Simulation summary

| formula | space group | system | observed | method | remark | result |
|---|---|---|---|---|---|---|
| ZnAlNO | Pca2_1 | - | - | r²SCAN | - | cell volume per atom 11 Å3/atom |
| (101) PdSn4 surface | P4/nbm | thickness t = 8.5 Å | - | rev-vdW-DF2 | - | DOS within ~0.2 eV of EF 0.367 states/eV per atom |
| V3W | Fm-3m | - | - | PBEsol | - | cell volume per atom 14 Å3/atom |
| Pt2PdAl | Fmmm | neutral Pd-on-Pt antisite (12-fold site), 32-atom cell | - | r²SCAN | - | average displacement of first-nearest-neighbor atoms away from the defect site 0.001 angstrom; displacement d_max of the most displaced host atom 0.011 angstrom |
| Cs2Zn3S4 | Ibam | point defect Va(Zn)[0] (site 1 of 2), 36-atom supercell | - | r2SCAN+D4 | - | calculated widest band gap in the vicinity of the Fermi level 3.181 eV; calculated HOMO-LUMO gap 0.098 eV |
| MgAl2GeN4 | Amm2 | - | - | r²SCAN | - | cell volume per atom 11 Å3/atom |
| ordered W0.75Mo0.25O2 | Cm | point defect Va(W)[0] (site 1 of 3), 36-atom simulation cell, with respect to the elemental phases | - | r2SCAN+rVV10 | doubtful: it includes the strain energy of another functional's geometry | E_form 0.5 eV |
| ordered AlP0.4Sb0.6 | R3m | - | - | rMS-RPBEl | - | directionally averaged hole effective mass (harmonic mean) 0.263 m0 |
| (001) Ag8Al surface | I4/mmm | thickness t = 4.1 Å | - | r²SCAN | - | E_vac − EF 4.3 eV |
| Ca10Bi4O3 | I4/mmm | Cl substituting for O (6-fold site), 1 in 6 | - | PBEsol | - | avg. dopant–NN distance (6 neighbors) 2.769 angstrom; per-atom volume change ΔV/V0 5.421 % |
| Hf3PdNi2Al3 | P-62m | - | - | PBEsol | - | cell volume per atom 16 Å3/atom |
| NiAuSnSb | P3m1 | - | - | MACE-MPA-0 (machine-learned potential) | - | cell volume per atom 21 Å3/atom |
| (010) Cs2BaCd2Te4 surface | C2/m | thickness t = 7.1 Å | - | PET-OMat-S (machine-learned potential) | - | surface energy 0.3 J m⁻² |
| NbFeCo4 | F-43m | - | - | LDA | - | DOS within ~0.4 eV of EF 1.362 states/eV per atom; spin polarisation near the Fermi level -53.36 %; maximum local spin moment 2.538 Bohr magnetons |
| ordered Zr0.75Ti0.25N | C2/m | point defect O(N) (next to 2 Ti and 4 Zr), dopant: O, 25% | - | MS1 | - | DOS within ~0.4 eV of EF 0.380 states/eV per atom |
| ilmenite-type LiNbO3 | R-3 | - | volume 11.26 Å³/atom (diffraction) | optB88-vdW | - | cell volume per atom 11 Å3/atom |